Compound; Space group; Functional; Remark; Result; measured
Ca6ZrO8; Fm-3m; r²SCAN+rVV10; -; "density 3.55 g/cm³; energy above competing phases 24 meV/atom; cohesive energy 6.19 eV/atom"; -
CePd2Sn2 (10-1) surface; P2_1/m; r²SCAN; perhaps lowered by a distortion; surface energy 1.04 J/m2; -
LaAgO2; R-3m; r²SCAN; -; relative energy of the chalcopyrite form 280 meV per atom; -
YZnGa; P6_3/mmc; r²SCAN; -; net magnetic moment 0.00 μB/atom; -
YFeSi3; I4mm; r²SCAN; -; bulk modulus 128 GPa; -
NbSbTe (001) surface; C2/m; r²SCAN+rVV10; -; surface energy 0.30 J/m2; -
Li2SrSiS4; I-42m; HSE06; -; calculated band gap 3.78 eV; band gap 3.94 eV (powder, 295 K, diffuse reflectance)
Na7O2Cl3; I4/mmm; r²SCAN; -; formation energy -1.71 eV/atom; -